formula  symmetry  system  theory  remark  result  observed
Ga2TiO5  Cmcm  -  DD-r2SCANH with spin-orbit coupling  -  offset of the lowest direct gap above the band gap computed with DD-r²SCANH 0.09 eV  -
monoclinic Ag2HgSiSe2S2  C2  -  r2SCAN+rVV10 with independent particles and HSE06's gap  -  polarization anisotropy of the absorption onset 0.30 eV; ε∞ (IPA) 7.21; photovoltaic efficiency limit for an absorber thickness of 500 nm 25.3 %; linear absorption coefficient at a wavelength of 589 nm 4.68 per μm  -
tetragonal Sr2MgGe2O7  P-421m  -  r2SCAN+rVV10  -  ρ 4.31 g/cc; decomposition energy ΔEd (compound minus competing phases) 3 meV/atom; cohesive energy of the solid 5.44 eV atom⁻¹  -
Zr3Rh3Ga  Cmcm  -  r²SCAN  -  ρ 8.60 g/cc; decomposition energy ΔEd (compound minus competing phases) 82 meV/atom; cohesive energy of the solid 5.98 eV atom⁻¹; DOS at EF 0.65 per eV per atom  -
Tl2CdSnTe4  I-42m  temperature: 900, carriers: electrons, doping: 19  r²SCAN  -  AMSET n-type PF_best/PF_worst at 900 K and the optimal doping for the best axis 1.1; ZT at optimal n-type doping (T = 900 K, assumed κL) 0.76; electron DP constant 1.0 eV; electronic dielectric constant supplied to AMSET 11.7  -
hexagonal scandium iron germanide ScFe6Ge6  P6/mmm  -  r²SCAN  -  total magnetic moment per atom 0.00 Bohr magnetons per atom  -
tetragonal Hf-Nb-Al compound Hf2NbAl  P4/mmm  -  r²SCAN  -  formation energy -0.21 eV atom⁻¹  -
orthorhombic Co2P  -  (102)-oriented surface  r²SCAN  -  E_vac − EF 4.65 eV  -
kesterite Cu2BeSnS4  -  temperature: 600, bands: hse06, carriers: holes, doping: 19  perturbation theory (r2SCAN)  -  electronic dielectric constant supplied to AMSET 8.4  -
rhombohedral lanthanum nitride La2N  R-3m  -  LDA  -  cell volume per atom 24.6 Å^3/atom  -
V3P  P42/n  -  r²SCAN  -  ρ 5.99 g/cc; decomposition energy ΔEd (compound minus competing phases) -82 meV/atom; cohesive energy of the solid 5.09 eV atom⁻¹; DOS at EF 0.64 per eV per atom  -
orthorhombic CdAlSbTe  Pmn21  -  r2SCAN+rVV10  -  formation energy -0.37 eV atom⁻¹  -
rhombohedral Th2SeI2  R-3m  -  PBEsol with the coupling to phonons  -  electronic heat capacity coefficient γel 7.81 mJ/(mol K²)  -
half-Heusler VCoSb  -  -  r²SCAN  -  formation energy -0.18 eV atom⁻¹  -
cubic Hf-Cu-Zn compound Hf6Cu7Zn16  Fm-3m  -  r²SCAN  -  ρ 10.05 g/cc; decomposition energy ΔEd (compound minus competing phases) -18 meV/atom; cohesive energy of the solid 3.32 eV atom⁻¹; DOS at EF 0.46 per eV per atom  -
tetragonal TmBi2O4Cl  P4/mmm  -  r2SCAN+rVV10  -  modulus of rigidity (G) 47 GPa; Young's modulus (Y) 120 GPa  -
Cd3AsI2Cl  Pm  -  HSE06 with spin-orbit coupling where it matters  -  CBM effective mass 0.19 m_0  -
monoclinic Cu2CdGeSe3S  Cm  -  HSE  -  theoretical minimum direct band gap 1.02 eV  -
monoclinic nickel tantalum oxide NiTaO4  P2/c  -  r2SCAN with the gap of HSE06, with independent particles  -  film extinction coefficient at 193 nm 1.19; Re(ñ) of the film at 193 nm 2.37  -
4H-SiC  P63mc  (10-12)-oriented surface  r²SCAN  may be polar  surface formation energy 3.65 J/m²  SiC (phase not stated): mean surface energy 2.8 J/m² (ceramic)
cubic Er-Cu-In compound ErCu2In  Fm-3m  -  GGA-PBEsol  -  cell volume per atom 17.1 Å^3/atom  volume 17.58 Å³/atom (diffraction)
orthorhombic Sn5S4Cl2  Pma2  -  r2SCAN+rVV10  -  formation energy -0.63 eV atom⁻¹  -
monoclinic Sc6CN2  C2/m  -  r2SCAN, for the best-conducting or the mean polarisation  above a zero of ε1 at 1.08 eV that is too damped to count  energy ħω_pl of the lowest plasma resonance (highest-conductivity or mean polarisation) 12.52 eV  -
hexagonal tin tantalum sulfide SnTa3S6  P63/mcm  -  r²SCAN  -  total magnetic moment per atom 0.00 Bohr magnetons per atom  -